Formula, Symmetry, System, Functional, Remark, Result, experiment
ordered In0.5Al0.5MoO4, P-3m1, +1% biaxial strain in the (0001) plane, PET-OMAD-S (machine-learned potential), -, average volume per atom 16.2 Å³ per atom, -
Ta3MoW4 intermetallic, P4/mmm, -, PET-OMAD-S (machine-learned potential), -, incompressibility 244 GPa, -
barium lanthanum tin oxide BaLa2SnO6, R3, -, MACE-MPA-0 (machine-learned potential), -, wavenumber of the lowest-lying optical phonon at the Brillouin zone centre (negative if imaginary) 75.09 cm-1, -
D022 WNi3, -, -, r2SCAN meta-GGA, -, E_form -0.04 eV atom⁻¹, -
NaInSe2, P-3m1, -1% biaxial strain in the (0001) plane, GGA-PBEsol, -, calculated bandgap energy 1.05 eV, -
ScTeSe, P1, -, HSE06 hybrid DFT, -, average volume per atom 24.2 Å³ per atom, -
ilmenite-type magnesium metatitanate, -, +2% biaxial strain in the (11-20) plane, r2SCAN+D3(BJ)-ATM, -, average high-frequency dielectric constant 4.363; directionally averaged long-wavelength refractive index 2.089, "unstrained MgTiO3 (geikielite (hexagonal), R-3): refractive index 2.19 (mean index)"
TiNbZn2, P4/mmm, -, PET-MAD-S 1.6 (machine-learned potential), -, incompressibility 125 GPa, -
mercury silver iodide HgAg2I4, I-42m, -, HSE06 hybrid DFT, -, E_form -0.49 eV atom⁻¹, -
titanium tungsten molybdenum silicide TiWMo2Si8, Pmmm, -, PET-OMat-S (machine-learned potential), -, incompressibility 185 GPa, -
manganese disulfide (MnS2), R-3m, +3.6% biaxial strain in the (0001) plane, r2SCAN+rVV10, -, total magnetic moment per atom 1.00 μB/atom, -
CuIn2SnBi intermetallic, P3m1, -, DFT-LDA, -, mean density of states in a window of roughly ±0.2 eV centred on E_F 0.541 states/eV per atom, -
ordered ZnSe0.2Te0.8, Imm2, -, PBEsol+D3(BJ), -, calculated bandgap energy 1.22 eV, -
CaCuO2, P4/mmm, +1.5% uniaxial strain along [110], GGA-PBEsol, -, average volume per atom 11.6 Å³ per atom, -
cesium hexafluoroosmate(V) (CsOsF6), R-3m, -, r2SCAN+rVV10, -, conduction-band effective mass 4.95 m0, -
c-boron phosphide, -, -2% uniaxial strain along [110], CHGNet 0.3.0 (machine-learned potential), -, average volume per atom 11.7 Å³ per atom, unstrained BP (F-43m): volume 11.77 Å³/atom (diffraction)
Sc4P3S, Pm-3m, -, r2SCAN meta-GGA, -, calculated density 3.412 g/cm3; mean nearest-neighbour (NN) spacing 2.647 Å; a-axis length 5.294 Å; average distance from S to its 6 nearest neighbors 2.647 Å; average distance from P to its 6 nearest neighbors 2.647 Å, -
calcium silver phosphide CaAgP, P6_3/mmc, -, optB88-vdW, -, average volume per atom 21.2 Å³ per atom, CaAgP (P-62m): volume 19.93 Å³/atom (diffraction)
magnesium mercury beryllium telluride MgHg2BeTe4, P-4m2, -, PET-OMat-S (machine-learned potential), -, G_H 16.32 GPa; Hill-averaged Young's modulus 42.91 GPa; elastic stiffness c11 62.25 GPa; elastic stiffness c12 20.00 GPa; elastic stiffness c13 32.10 GPa; elastic stiffness c33 54.51 GPa, -
Ca6PtAg intermetallic, Amm2, +1.5% uniaxial strain along [010], PET-OMAD-S (machine-learned potential), without LO-TO splitting, top zone-centre optical mode 195 cm-1, -
Sr2RuRhFe2Si4, C222, -, MACE-MPA-0 (machine-learned potential), -, wavenumber of the lowest-lying optical phonon at the Brillouin zone centre (negative if imaginary) 110.0 cm-1, -
SiSSe, Cc, on the lattice of GeSSe, r2SCAN meta-GGA, -, mean nearest-neighbour (NN) spacing 2.204 Å; average of the 4 shortest interatomic distances from the Si site 2.228 Å, -
sodium gold cobalt oxide Na2AuCoO4, Cm, -0.75% biaxial strain in the (100) plane, HSE06 hybrid DFT, -, calculated bandgap energy 3.71 eV, -
titanium lead silicide Ti10PbSi, C2/m, -, DFT-LDA, -, calculated bandgap energy 0.00 eV, -
Nb2CuCS2, P3m1, -1% biaxial strain in the (11-20) plane, PET-OMat-S (machine-learned potential), -, strain energy 2.670 meV atom⁻¹; mean in-plane normal stress in the tension-positive convention -2.822 GPa, -
magnesium tin telluride MgSnTe2, R-3m, at 1.5 GPa, HSE06 hybrid DFT, -, average volume per atom 28.4 Å³ per atom, -
AuBiTe2, R-3m, -, GAM, -, calculated bandgap energy 0.00 eV, -
thortveitite (scandium disilicate), -, +1.2% biaxial strain in the (001) plane, r2SCAN meta-GGA, without LO-TO splitting, top zone-centre optical mode 1143 cm-1, -
BaPd2Ag4 intermetallic, I4/mmm, -, HSE06 hybrid DFT, -, E_form -0.24 eV atom⁻¹, -
HfZrZnN, C2/m, -, BEEF-vdW, -, calculated bandgap energy 0.00 eV, -
titanium(IV) sulfide (TiS2), P4_2/mnm, at 6 GPa, GFN1-xTB (tight binding), without LO-TO splitting, top zone-centre optical mode 418 cm-1, -
CaAl2O4, P21/m, +1.2% uniaxial strain along [100], B1WC, -, calculated minimum direct band gap 6.640 eV, -